[harmonic phonons (r2SCAN+U, with PBEsol+U's Born charges)] crednerite CuMnO₂: minimum Γ-point optical phonon frequency using r2SCAN with a Hubbard U correction (imaginary modes negative) = 128 cm^-1, r2SCAN+U wavenumber of the highest optical mode at Γ excluding the non-analytical term = 681 cm^-1, min ωph(q) over cell-doubling q (r2SCAN+U, < 0 if imaginary) = 45 cm^-1, imaginary soft-mode frequency from r2SCAN with a Hubbard U correction (most negative value, 0 if none) = 0 cm^-1, upper limit of the r²SCAN+U phonon spectrum = 710 cm^-1, centroid of the r2SCAN+U phonon DOS = 339 cm^-1 [lab value: highest zone-centre phonon = 688.7 cm⁻¹ (powder, Raman scattering)]
[harmonic phonons (r2SCAN+U, with PBEsol+U's Born charges)] Ba₁₅CaCu₈O₂₄ [C2, monoclinic]: minimum Γ-point optical phonon frequency using r2SCAN with a Hubbard U correction (imaginary modes negative) = 73 cm^-1, r2SCAN+U wavenumber of the highest optical mode at Γ excluding the non-analytical term = 492 cm^-1, min ωph(q) over cell-doubling q (r2SCAN+U, < 0 if imaginary) = 40 cm^-1, imaginary soft-mode frequency from r2SCAN with a Hubbard U correction (most negative value, 0 if none) = 0 cm^-1, upper limit of the r²SCAN+U phonon spectrum = 529 cm^-1, centroid of the r2SCAN+U phonon DOS = 230 cm^-1
[r2SCAN+U, harmonic] CuFeO₃ [R3̄, rhombohedral]: minimum Γ-point optical phonon frequency using r2SCAN with a Hubbard U correction (imaginary modes negative) = 185 cm^-1, r2SCAN+U wavenumber of the highest optical mode at Γ excluding the non-analytical term = 610 cm^-1, min ωph(q) over cell-doubling q (r2SCAN+U, < 0 if imaginary) = 131 cm^-1, imaginary soft-mode frequency from r2SCAN with a Hubbard U correction (most negative value, 0 if none) = 0 cm^-1, upper limit of the r²SCAN+U phonon spectrum = 618 cm^-1, centroid of the r2SCAN+U phonon DOS = 359 cm^-1
[harmonic phonons (r2SCAN+U, with PBEsol+U's Born charges)] CaVSiO₅ [P2₁/c, monoclinic]: minimum Γ-point optical phonon frequency using r2SCAN with a Hubbard U correction (imaginary modes negative) = 75 cm^-1, r2SCAN+U wavenumber of the highest optical mode at Γ excluding the non-analytical term = 1012 cm^-1, min ωph(q) over cell-doubling q (r2SCAN+U, < 0 if imaginary) = 50 cm^-1, imaginary soft-mode frequency from r2SCAN with a Hubbard U correction (most negative value, 0 if none) = 0 cm^-1, upper limit of the r²SCAN+U phonon spectrum = 1024 cm^-1, centroid of the r2SCAN+U phonon DOS = 441 cm^-1
[harmonic phonons (r2SCAN+U, with PBEsol+U's Born charges)] In₃VO₆ [R3̄, rhombohedral]: minimum Γ-point optical phonon frequency using r2SCAN with a Hubbard U correction (imaginary modes negative) = 86 cm^-1, r2SCAN+U wavenumber of the highest optical mode at Γ excluding the non-analytical term = 663 cm^-1, min ωph(q) over cell-doubling q (r2SCAN+U, < 0 if imaginary) = -128 cm^-1, imaginary soft-mode frequency from r2SCAN with a Hubbard U correction (most negative value, 0 if none) = -128 cm^-1, upper limit of the r²SCAN+U phonon spectrum = 669 cm^-1
[harmonic phonons (r2SCAN+U, with PBEsol+U's Born charges)] RbVMo2O8 [P-3m1]: minimum Γ-point optical phonon frequency using r2SCAN with a Hubbard U correction (imaginary modes negative) = 24 cm^-1, r2SCAN+U wavenumber of the highest optical mode at Γ excluding the non-analytical term = 961 cm^-1, min ωph(q) over cell-doubling q (r2SCAN+U, < 0 if imaginary) = -8 cm^-1, upper limit of the r²SCAN+U phonon spectrum = 974 cm^-1
[harmonic phonons (r2SCAN+U, with PBEsol+U's Born charges)] KV₃O₇ [Pmmn, orthorhombic]: minimum Γ-point optical phonon frequency using r2SCAN with a Hubbard U correction (imaginary modes negative) = 68 cm^-1, r2SCAN+U wavenumber of the highest optical mode at Γ excluding the non-analytical term = 1072 cm^-1, min ωph(q) over cell-doubling q (r2SCAN+U, < 0 if imaginary) = 26 cm^-1, imaginary soft-mode frequency from r2SCAN with a Hubbard U correction (most negative value, 0 if none) = 0 cm^-1, upper limit of the r²SCAN+U phonon spectrum = 1086 cm^-1, centroid of the r2SCAN+U phonon DOS = 389 cm^-1
[harmonic phonons (r2SCAN+U, with PBEsol+U's Born charges)] NiTeO3 [Pnma]: minimum Γ-point optical phonon frequency using r2SCAN with a Hubbard U correction (imaginary modes negative) = 100 cm^-1, r2SCAN+U wavenumber of the highest optical mode at Γ excluding the non-analytical term = 696 cm^-1, min ωph(q) over cell-doubling q (r2SCAN+U, < 0 if imaginary) = 64 cm^-1, imaginary soft-mode frequency from r2SCAN with a Hubbard U correction (most negative value, 0 if none) = 0 cm^-1, upper limit of the r²SCAN+U phonon spectrum = 719 cm^-1, centroid of the r2SCAN+U phonon DOS = 327 cm^-1
[r2SCAN+U, harmonic] Sr₇Cu₈MgO₁₆ [C2/m, monoclinic]: minimum Γ-point optical phonon frequency using r2SCAN with a Hubbard U correction (imaginary modes negative) = -106 cm^-1, r2SCAN+U wavenumber of the highest optical mode at Γ excluding the non-analytical term = 597 cm^-1, min ωph(q) over cell-doubling q (r2SCAN+U, < 0 if imaginary) = -117 cm^-1, imaginary soft-mode frequency from r2SCAN with a Hubbard U correction (most negative value, 0 if none) = -117 cm^-1, upper limit of the r²SCAN+U phonon spectrum = 620 cm^-1